Calculated properties

[LDA] tetragonal V2TiN (space group P4/nmm): cell volume per atom = 11 Å^3/atom
[PET-OMAD-S (machine-learned potential)] GeSi2 (space group I-4m2), -2.4% uniaxial strain along [001]: cell volume per atom = 21 Å^3/atom
[LDA] VW (space group Fd-3m): cell volume per atom = 14 Å^3/atom
[MACE-MPA-0 (machine-learned potential)] tetragonal Zn2RhY3 (space group P4/mmm): cell volume per atom = 22 Å^3/atom
[PBEsol] ω-Ta (space group P6/mmm): cell volume per atom = 18 Å^3/atom; vs measured: Ta (P-421m): volume = 18.41 Å³/atom (diffraction)
[r2SCAN] Zr2WN3 (space group Immm): cell volume per atom = 11 Å^3/atom
[PBEsol] CaAl2Si2-type Cd2BaAs2 (space group P-3m1), at 0.5 GPa: cell volume per atom = 26 Å^3/atom
[r²SCAN+D3(BJ)] triclinic ordered InI0.5Cl0.5Br2 (space group P1): cell volume per atom = 32 Å^3/atom
[r²SCAN+SOC] hexagonal Ni3Sb (space group P63/mmc): cell volume per atom = 13 Å^3/atom; vs measured: Ni3Sb (Pmmn): volume = 13.02 Å³/atom (diffraction)
[rVV10] monoclinic ordered W0.5Mo0.5Se2 (space group Cm), at 6 GPa: cell volume per atom = 19 Å^3/atom
[PBEsol] orthorhombic WMgO4 (space group Cmcm): cell volume per atom = 13 Å^3/atom; vs measured: WMgO4 (P2/c): volume = 11.00 Å³/atom (diffraction)
[SevenNet-l3i5 (machine-learned potential)] orthorhombic WHf2N (space group Immm): cell volume per atom = 16 Å^3/atom
[AM05] monoclinic LiIBr2 (space group C2/m): cell volume per atom = 33 Å^3/atom
[r2SCAN] tetragonal V2ScLuO8 (space group I-4): cell volume per atom = 11 Å^3/atom
[PBEsol] trigonal Al2GaIn3N6 (space group P3m1), +1.2% (0001) biaxial strain: cell volume per atom = 13 Å^3/atom
[PBEsol] orthorhombic GaTi2Ge3 (space group Amm2), +2.4% (001) biaxial strain: cell volume per atom = 16 Å^3/atom
[vdW-DF2] tetragonal Ni2TaSi2 (space group I4/mmm): cell volume per atom = 14 Å^3/atom
[PBEsol] orthorhombic AlZnAuTi (space group Pmmm): cell volume per atom = 15 Å^3/atom
[HSE06] antiperovskite Mg3NAs: cell volume per atom = 15 Å^3/atom
[rVV10] monoclinic In2ZnCl4 (space group C2/m): cell volume per atom = 26 Å^3/atom
[HISS] monoclinic MoZnO4 (space group P21/c): cell volume per atom = 26 Å^3/atom; vs measured: MoZnO4 (P-1): volume = 14.27 Å³/atom (diffraction)
[SevenNet-0 (machine-learned potential)] orthorhombic ScYO3 (space group Imma): cell volume per atom = 13 Å^3/atom
[SCAN] RuPt (space group P4/mmm): cell volume per atom = 14 Å^3/atom
[optPBE-vdW] PtSnSe4 (space group C2/m): cell volume per atom = 26 Å^3/atom